Computed values

[r²SCAN] SrGe2O5 (space group P-1): volume = 12.0 Å³/atom
[r²SCAN] Ag (space group Cmcm): volume = 17.4 Å³/atom; vs expt.: Ag (Fm-3m): volume = 17.05 Å³/atom (293 K, diffraction)
[r²SCAN+U] BaHfSe₃ (space group P6₃/mmc): volume = 28.8 Å³/atom
[r²SCAN+rVV10] DyBiSbAsSe₆ (space group P2₁/m): volume = 26.5 Å³/atom